When wurtzite InAs (space group P63mc) is calculated with PET-MAD-S 1.6 (machine-learned potential) (remark: without LO-TO splitting), the highest zone-center phonon frequency is 210 cm⁻¹. Experiment gives InAs (P63mc) a highest zone-centre phonon of 217.2 cm⁻¹ (nanostructure, 78 K, Raman scattering).
When ZrWMnOs (space group I-4m2) is calculated with PBE, the density is 13.76 g/cm³, the mean distance to the nearest neighbour is 2.732 Å, the lattice constant a is 4.468 Å, the lattice constant c is 6.289 Å and the mean distance from the W site to its 8 nearest neighbours is 2.732 Å.
When Sn2GeGa5 (space group P3m1) is calculated with r2SCAN, the density is 5.695 g/cm³, the mean distance to the nearest neighbour is 2.614 Å, the lattice constant a is 4.118 Å and the lattice constant c is 13.08 Å.
We ran Tersoff (force field) on SiGe5 (space group I-4m2) and found that its lowest optical phonon at the zone centre (negative if imaginary) is 128.5 cm⁻¹.